Simulation summary

At the DFT-PBEsol level, orthorhombic LaTa3O9 in #62 shows a calculated band gap of 2.82 eV. In the lab, LaTa3O9 (perovskite) shows a band gap of 3.87 eV.
According to PET-OMAD-S (machine-learned potential), orthorhombic La3Rh4Sn4 in #71 (remark: doubtful: it relaxed to a cell whose proportions differ from the given one's by over 8%) has a volume of 22.6 Å³/atom.
According to OFR2, tetragonal Nb5W4 in #139 (under biaxial strain of -1.5% in the (001) plane) has a volume of 16.4 Å³/atom.
According to r²SCAN+SOC, monoclinic C4H7BrINTe2 in #9 (under uniaxial strain of +2% in the [001] direction) (remark: doubtful) has an electron effective mass of 4.17 m_e.
At the DFT-r2SCAN level, FeCuSbAsSe6 in R3 (remark: doubtful: it includes the strain energy of another functional's geometry) shows a formation energy of -0.09 eV/atom.
According to DFT-PBEsol, trigonal Cd3ZnSSe3 in #156 has a lattice constant a of 4.162 Å, a lattice constant c of 13.80 Å, a density of 5.384 g/cm³ and a mean distance to the nearest neighbour of 2.537 Å.
According to LAK, orthorhombic NbRuO4 in #65 (remark: doubtful: it includes the strain energy of another functional's geometry) has a formation energy of -2.19 eV/atom.
According to SevenNet-0 (machine-learned potential), rhombohedral ScGaN2 in #166 has a formation energy of -0.99 eV/atom.
At the DFT-r2SCAN level, tetragonal FePt3Cu2 in #123 shows a volume of 13.6 Å³/atom.
At the TPSS level, hexagonal Hf4C2AsSe in #187 (under biaxial strain of -0.75% in the (0001) plane) shows a density of states within about 0.2 eV of the Fermi level of 0.308 states/eV per atom.
At the PET-OMat-S (machine-learned potential) level, rhombohedral Sr4Pd2Au in #160 (ordered, space group R3m, 50% unlike pairs) shows an energy relative to the R-3m order with 100% unlike pairs of -6.109 meV/atom.
According to DFT-HSE06, orthorhombic V2P in #62 (remark: doubtful: it includes the strain energy of another functional's geometry) has a formation energy of -0.97 eV/atom.
According to PET-OMat-S (machine-learned potential), Mn4SiC2As in P-6m2 (remark: not the ground state) has a volume of 11.1 Å³/atom.
According to PET-OMat-S (machine-learned potential), cubic ScIrCoSn in #216 has a longitudinal speed of sound in a polycrystal of 4.746 km/s, a transverse speed of sound in a polycrystal of 2.482 km/s and an elastic Debye temperature of 326.4 K.
According to PET-OMat-S (machine-learned potential), tetragonal TiRh has a volume of 15.0 Å³/atom. In experiments on it, the volume is 14.95 Å³/atom (diffraction).
According to r²SCAN+D3(BJ), trigonal Bi4As2Te3 in #164 has a volume of 31.2 Å³/atom.